Computed values

AgSn3 (P-3m1), on the lattice of AgIn3; PBE+D3(BJ); electronic DOS in a window of about ±0.2 eV centered on the Fermi energy: 0.510 states/eV per atom
NaNCO (R3m); PET-OMat-S (machine-learned potential); atomic volume: 14.8 Å^3/atom [expt.: volume 13.93 Å³/atom (diffraction)]